| crystal | space group | case | functional | result | experiment |
|---|---|---|---|---|---|
| MnCN2 | R-3m | - | r2SCAN+rVV10 | calculated bandgap energy 1.84 eV | band gap 3.4 eV (powder, 295 K, N K-edge X-ray emission and absorption) |
| CuBS<sub>2</sub> | I-42d, tetragonal | - | PBE | V/N 14.3 Å³/atom | - |
| KSrP | P6<sub>3</sub>/mmc, hexagonal | - | LAK | V/N 28.3 Å³/atom | - |
| Ta3WB3 | Cmcm | - | PBE | V/N 12.1 Å³/atom | - |
| MnPd<sub>2</sub> | Pnma, orthorhombic | - | PBE | mass density 9.89 g cm⁻³; formation energy ΔE<sub>cp</sub> relative to the most competing phases -11 meV atom⁻¹; cohesive energy E<sub>c</sub> 4.04 eV/atom; electronic density of states at the Fermi level N(E<sub>F</sub>) 0.32 per eV per atom | - |
| Y<sub>5</sub>NiGaPb | Fmmm, orthorhombic | - | r2SCAN | V/N 26.1 Å³/atom | - |
| CaYH<sub>5</sub> | P4/mmm, tetragonal | - | r2SCANh | formation energy -0.66 eV/atom | - |
| VGa | I41/amd | - | r2SCAN | formation energy -0.20 eV/atom | - |
| Li<sub>2</sub>CoO<sub>3</sub> | C2/m, monoclinic | - | r2SCAN | magnetic moment per atom 0.00 μB/atom | - |
| Mo<sub>3</sub>Ni<sub>3</sub>Ge<sub>2</sub>P | P-62m, hexagonal | - | r2SCAN | V/N 12.9 Å³/atom | - |
| cubic perovskite CsPbCl<sub>3</sub> | - | - | an optimally tuned hybrid with spin-orbit coupling | calculated bandgap energy 2.34 eV | - |
| TaFeCoGe | F-43m | - | r2SCAN | mass density 11.88 g cm⁻³; cohesive energy E<sub>c</sub> 5.48 eV/atom; electronic density of states at the Fermi level N(E<sub>F</sub>) 0.199 per eV per atom | - |
| CrTiO<sub>3</sub> | P-1, triclinic | - | r2SCAN+U+rVV10 | V/N 10.2 Å³/atom | - |
| LaY<sub>3</sub>S<sub>6</sub> | P2<sub>1</sub>/m, monoclinic | - | r2SCAN | magnetic moment per atom 0.00 μB/atom | - |
| Na<sub>2</sub>MnF<sub>6</sub> | P-31m, trigonal | - | r2SCAN+U+rVV10 | mass density 3.29 g cm⁻³; formation energy ΔE<sub>cp</sub> relative to the most competing phases 19 meV atom⁻¹ | - |
| LaB6 | Pm-3m | - | r2SCAN | V/N 10.2 Å³/atom | volume 10.26 Å³/atom (diffraction) |
| ZrC | P63/mmc | - | PBE | compression modulus 196 GPa | ZrC (Fm-3m): bulk modulus 206 GPa (298 K) |
| Ag2Te2S5 | P2 | no spin | PBE | calculated bandgap energy 0.97 eV | - |
| Sn<sub>2</sub>GeTe<sub>3</sub> | P-3m1, trigonal | - | r2SCAN+rVV10 | mass density 6.45 g cm⁻³; formation energy ΔE<sub>cp</sub> relative to the most competing phases 21 meV atom⁻¹; cohesive energy E<sub>c</sub> 3.27 eV/atom | - |
| Rb<sub>2</sub>K<sub>2</sub>RhO<sub>4</sub> | C2/m, monoclinic | - | r2SCAN | mass density 3.84 g cm⁻³; formation energy ΔE<sub>cp</sub> relative to the most competing phases 0 meV atom⁻¹; cohesive energy E<sub>c</sub> 3.52 eV/atom | - |
| CoFe<sub>3</sub>Al<sub>2</sub>O<sub>8</sub> | C222<sub>1</sub>, orthorhombic | transition: Curie | r2SCAN+U fit to orders | Curie temperature T<sub>C</sub> in the mean-field approximation (energy-mapping method) 234 K; Curie-Weiss temperature from energy mapping -253 K; magnon bandwidth from energy mapping 35 meV; spin-wave stiffness D from energy mapping 255 meV Å² | - |
| H6Si2O | Cmc21 | - | HSE06 | calculated bandgap energy 6.16 eV | - |
| CsLiZnO<sub>2</sub> | I-4m2, tetragonal | - | HSE06 | magnetic moment per atom 0.00 μB/atom | - |
| MgPtGe | Pnma, orthorhombic | non-spin-polarized | r2SCAN | calculated bandgap energy 0.00 eV | - |